DFT results

## MgLi₂Si [F-43m, No. 216]
HSE06 results
calculated least direct gap: 2.61 eV
density: 1.73 g/cm³
energy above competing phases: 9 meV/atom

## CrCoLiF₆ [P4₂nm, No. 102]
r²SCAN+U results
density: 3.93 g/cm³
energy above competing phases: -18 meV/atom

## Ca₂Sb [I4/mmm, No. 139]
r²SCANh results
formation energy: -1.09 eV per atom

## Ir₃CrB [P6₃/mmc, No. 194]
r2SCAN results
volume: 12.8 Å³ per atom

## PbF₃ [R-3, No. 148]
r²SCAN+rVV10, harmonic results
lowest optical phonon at Γ (negative if imaginary) by r2SCAN: -28 cm⁻¹
highest phonon at Γ without the LO shift by r2SCAN: 516 cm⁻¹
lowest phonon among the waves that double the cell (negative if imaginary) by r2SCAN: -19 cm⁻¹
most imaginary phonon (negative, or 0 if there is none) by r2SCAN: -28 cm⁻¹
top of the phonon spectrum by r2SCAN: 527 cm⁻¹

## Pb₂Lu [I4/mmm, No. 139], no spin
r2SCAN results
formation energy: -0.18 eV per atom

## Cs₃F [Pm-3m, No. 221]
r²SCAN+rVV10 results
density: 3.11 g/cm³
energy above competing phases: 102 meV/atom
cohesive energy: 2.16 eV/atom
states at Fermi level: 0.41 per eV per atom

## CoAgK₃O₄ [C2, No. 5]
r2SCAN results
largest atomic moment: 2.88 μB
magnetisation: 0.00 T
lead of parallel spins over the best other order: -2 meV per magnetic atom

## VMnF₆ [R-3, No. 148]
PBE results
formation energy: -2.68 eV per atom

## AlScCO [R-3m, No. 166]
r2SCAN results
density: 3.52 g/cm³
energy above competing phases: 168 meV/atom
cohesive energy: 6.28 eV/atom

## NaScW2O8 [P2]
r2SCAN results
volume: 11.9 Å³ per atom

## IrRuLa₂C₄ [Pc, No. 7]
r2SCAN results
magnetic moment: 0.00 μB per atom

## silver tetraiodozincate (Ag₂ZnI₄) [I-42m, No. 121]
HSEsol results
calculated least direct gap: 3.12 eV
density: 5.25 g/cm³
energy above competing phases: -4 meV/atom

## Ir₄CeLa [F-43m, No. 216]
r2SCAN results
shear modulus: 70 GPa
Young's modulus: 187 GPa

## Ti₃Ca₄O₁₀ [I4/mmm, No. 139]
PBE results
density: 3.75 g/cm³
energy above competing phases: 47 meV/atom
cohesive energy: 6.29 eV/atom

## AuRbI₂ [I4/mcm, No. 140]
HSE06 results
calculated band gap: 3.88 eV

## yttrium orthoaluminate (YAlO₃) [R-3c, No. 167]
r2SCAN results
magnetic moment: 0.00 μB per atom

## Li8N2Te [I41md]
r2SCAN results
formation energy: -0.62 eV per atom

## NaSbBr6 [R-3]
r2SCAN results
volume: 32.3 Å³ per atom

## lead carbonate (PbCO₃) [R-3c, No. 167]
r2SCAN results
formation energy: -1.46 eV per atom
measured: PbCO3 (cerussite, Pnma): formation enthalpy -699.2 kJ/mol (298.15 K)

## SBr₄Cl₂ [P1, No. 1]
r²SCAN+rVV10 results
magnetic moment: 0.00 μB per atom

## KAuSb [P63/mmc]
r2SCAN results
density: 6.19 g/cm³
energy above competing phases: 37 meV/atom
cohesive energy: 2.72 eV/atom
states at Fermi level: 0.56 per eV per atom

## Cu₆NaRbS₄ [Cmcm, No. 63]
DD-r²SCANH with spin-orbit coupling results
excess of the least direct gap over the band gap by DD-r2SCANH: 0.09 eV

## zirconium titanate (ZrTiO₄) [C2/m, No. 12]
HSE06 results
calculated least direct gap: 5.09 eV
density: 4.26 g/cm³
measured: ZrTiO4 (alloy, Pbcn): band gap 3.65 eV (diffuse reflectance at room temperature); ZrTiO4 (orthorhombic, Pbcn): density 5.06 g/cm³